La4Cu4As3P in Imm2 / PET-OMat-S (machine-learned potential) / bulk modulus: 88 GPa
triclinic Al3 As4 Ga1 In2 Sb2 in P1 / DFT-PBEsol (remark: doubtful: it relaxed to a cell whose proportions differ from the given one's by over 8%) / bulk modulus: 60 GPa
Ca2IrRhAl in Imm2 / DFT-PBEsol / bulk modulus: 92 GPa
Pt2AuSn4 in R-3m / DFT-PBEsol / bulk modulus: 109 GPa
cubic Ca<sub>3</sub>PCl<sub>3</sub> / DFT-r2SCAN / bulk modulus: 44 GPa
orthorhombic Ge3 La2 Pt2 Si1 in Amm2 / DFT-PBEsol / bulk modulus: 113 GPa
cubic Mg6 Mn1 O8 in Fm-3m / DFT-PBEsol / bulk modulus: 145 GPa
tetragonal Mg1 Ti2 Zr3 in P4/mmm / EAM (force field) / bulk modulus: 103 GPa
KNbO3 in R-3 / SevenNet-0 (machine-learned potential) / bulk modulus: 65 GPa; vs observed: KNbO3 (Amm2): bulk modulus 142 GPa (high-pressure X-ray diffraction)
rhombohedral Hf2 Te6 Ti1 in R-3 / rVV10 / bulk modulus: 30 GPa
tetragonal Ag3 Al5 in P4/mmm / EAM (force field) / bulk modulus: 88 GPa
monoclinic Co4 Ga3 Hf2 in C2/m / PET-OMat-S (machine-learned potential) / bulk modulus: 143 GPa
tetragonal Ag1 F4 Li3 Pb4 Te4 in I-42m / PET-MAD-S 1.6 (machine-learned potential) / bulk modulus: 45 GPa
orthorhombic Al1 Cu1 Pd1 Pt1 in Fmmm / HSEsol / bulk modulus: 202 GPa
W2S5O in I4/mmm / DFT-PBEsol / bulk modulus: 117 GPa
orthorhombic Mg4 Se1 Te7 Zn4 in Pmm2 / PET-OMat-S (machine-learned potential) / bulk modulus: 39 GPa
orthorhombic Cu1 K2 Sb1 in Cmcm / SOGGA / bulk modulus: 20 GPa
rhombohedral Ag3 Ga2 in R-3 / DFT-PBEsol / bulk modulus: 91 GPa
monoclinic As2 Cu2 Li1 Na1 Rb2 in Pm / DFT-r2SCAN / bulk modulus: 22 GPa
rock-salt CaSe in Fm-3m / DFT-PBEsol / bulk modulus: 52 GPa; vs observed: bulk modulus 51 GPa
NaLiPb2S3 in Cm / DFT-r2SCAN / bulk modulus: 24 GPa
Hf3GaN in Cmcm / PET-OMAD-S (machine-learned potential) / bulk modulus: 146 GPa
orthorhombic Cd3 Hg1 S1 Se3 in Amm2 / DFT-r2SCAN / bulk modulus: 53 GPa
orthorhombic Br2 Cu1 Li4 N1 in Immm / PET-OMAD-S (machine-learned potential) / bulk modulus: 38 GPa
cubic Fe1 Mn1 Ta2 in Fm-3m / PET-OMat-S (machine-learned potential) / bulk modulus: 210 GPa
WMoSSe3 in Pmc21 / MACE-MPA-0+D3(BJ) (machine-learned potential) / bulk modulus: 55 GPa
tetragonal Co1 Cr1 Mn2 in P4/mmm / MACE-MPA-0 (machine-learned potential) / bulk modulus: 148 GPa
hexagonal Ag3 Au2 La3 in P-62m / DFT-PBEsol / bulk modulus: 73 GPa
orthorhombic Ni1 Ta3 V2 in Cmmm / PET-OMat-S (machine-learned potential) / bulk modulus: 187 GPa
PdAu2Ag5 in Pbam / EAM (force field) / bulk modulus: 127 GPa
triclinic Ag6 Cd2 Hg1 S6 Se6 Sn3 in P1 / PET-OMAD-S (machine-learned potential) / bulk modulus: 51 GPa
orthorhombic Ag1 Au3 Ti2 in Imma / PET-OMat-S (machine-learned potential) / bulk modulus: 119 GPa